Simulation summary

| formula | space group | case | theory | remark | result | expt. |
|---|---|---|---|---|---|---|
| BiNaSe2 | R-3m, rhombohedral | - | vdW-DF-C09 | doubtful | reciprocal of the direction-averaged inverse hole effective mass 1.134 m_0 | - |
| KTaO3 | Pm-3m | at 4 GPa | LDA | - | atomic volume 12.1 A^3/atom | KTaO3 (Pm-3m) at ambient pressure: volume 12.69 Å³/atom (298 K, diffraction) |